Simulation summary

At the HSE06@PBE level, monoclinic HfGe2SiO8 in Pm shows a theoretical band gap of 3.78 eV.

At the DFT (LDA) level, a nanosheet of monoclinic titanium tin sulfide (TiSn2S6) in C2/m (1-layer-thick film) shows a theoretical band gap of 0.44 eV.

According to DFT-PBEsol, orthorhombic AlW2 intermetallic in Fmmm has a theoretical band gap of 0.00 eV.

According to DFT-PBEsol, the (11-20) surface plane of hexagonal gallium vanadium carbide (GaVC2) in P63mc (d_slab = 4.9 Å) has a theoretical band gap of 0.00 eV.

At the r²SCAN+D4 level, CsCl-type rubidium iodide shows a theoretical band gap of 4.31 eV. As measured, RbI (rocksalt, Fm-3m) has a band gap of 6.1 eV.

At the DFT-PBE level, the (0001) surface of SiGe in P-6m2 (19.4 Å film, hydrogen-capped) shows a theoretical band gap of 0.54 eV. As measured, Si0.5Ge0.5 (alloy, amorphous) has an optical gap of 1.45 eV (film, hydrogenated a-Si,Ge:H, about 50 at.% Ge, glow discharge, Tauc plot).

At the GW (G0W0 from PBE) level, tetragonal Al2PAs in P-4m2 shows a theoretical band gap of 1.85 eV.

At the DFT-PBE level, the (0001) surface plane of layered hexagonal aluminium nitride (d_slab = 8.4 Å) shows a theoretical band gap of 3.29 eV. In experiments on bulk AlN (adamantine, P63mc), the band gap is 6.2 eV (300 K).

At the PBE0@PBE level, the (11-20) surface plane of CuPt-ordered Ga2PAs in R3m (d_slab = 6.0 Å) shows a theoretical band gap of 1.67 eV. Experimentally, bulk GaP0.5As0.5 (alloy, F-43m) has a band gap of 2.05 eV.

At the DFT-r2SCAN level, the (010) surface plane of monoclinic hafnium zirconium nitride (HfZr5N6) in C2/m (d_slab = 9.6 Å) shows a theoretical band gap of 0.00 eV.

According to HSE06@PBE, the (110) surface of MgZnO2 in P4/mmm (6.4 Å film) has a theoretical band gap of 2.91 eV. Experiment gives MgZnO2 (alloy, P63mc) a band gap of 4.5 eV (film).

According to HSEsol, a nanosheet of molybdenum tungsten sulfide (MoWS4) has a theoretical band gap of 2.20 eV.